Computed values

[PBE+D3(BJ)] HgMg2SeTe2 in P3m1, ε_biax = +2.4% in the (0001) plane (remark: without LO-TO splitting): ω_max(Γ) = 289 cm-1
[GFN1-xTB (tight binding)] RuCo3Si8 in C2/m (remark: without LO-TO splitting): ω_max(Γ) = 415 cm-1
[PBEsol] GaAl3N4 in P-43m (remark: without LO-TO splitting): ω_max(Γ) = 703 cm-1
[PET-OMAD-S (machine-learned potential)] B20 CoSi in P213, +0.5% biaxial strain in the (001) plane (remark: without LO-TO splitting): ω_max(Γ) = 431 cm-1 [expt.: unstrained CoSi (B20 cubic, P213): highest zone-centre phonon 423.4 cm⁻¹ (single crystal, 40 K, inelastic neutron scattering)]
[PET-OMat-S (machine-learned potential)] Nb2V3Mo3 in Pmm2 (remark: without LO-TO splitting): ω_max(Γ) = 288 cm-1
[PBEsol+D3(BJ)] anatase titanium dioxide in I41/amd, ε_biax = -1% in the (001) plane (remark: without LO-TO splitting): ω_max(Γ) = 653 cm-1 [expt.: unstrained TiO2 (anatase, I41/amd): highest zone-centre phonon 639 cm⁻¹ (powder, Raman)]
[PBE] Ta7NbC8 in C2/m (remark: without LO-TO splitting): ω_max(Γ) = 665 cm-1
[PBE] B8 magnesium telluride (remark: without LO-TO splitting): ω_max(Γ) = 297 cm-1
[MACE-MPA-0 (machine-learned potential)] SrGeSe3 in R32 (remark: without LO-TO splitting): ω_max(Γ) = 200 cm-1
[PBE] magnesium germanium nitride in R3m, +2% (0001) biaxial strain, out-of-plane dimension fixed (remark: without LO-TO splitting): ω_max(Γ) = 773 cm-1
[PBEsol] Cu3NbS2O2 in Cmm2 (remark: without LO-TO splitting): ω_max(Γ) = 735 cm-1
[PBE] hafnium silicate in Cmmm (remark: without LO-TO splitting): ω_max(Γ) = 829 cm-1 [expt.: HfSiO4 (I41/amd): highest zone-centre phonon 1022 cm⁻¹ (powder, Raman spectroscopy)]
[rigid-ion Morse (force field)] high quartz (silica), ε_biax = +1.5% in the (0001) plane (remark: without LO-TO splitting): ω_max(Γ) = 1058 cm-1 [expt.: unstrained SiO2 (rutile (stishovite), P42/mnm): highest zone-centre phonon 967 cm⁻¹ (Raman scattering)]
[PET-OMat-S (machine-learned potential)] titanium aluminide in P-6m2 (remark: without LO-TO splitting): ω_max(Γ) = 350 cm-1
[PBE] L12 Ag3In (remark: without LO-TO splitting): ω_max(Γ) = 140 cm-1
[PET-OMAD-S (machine-learned potential)] zinc silicon nitride in R3m, ε_biax = +0.8% in the (0001) plane (remark: without LO-TO splitting): ω_max(Γ) = 1005 cm-1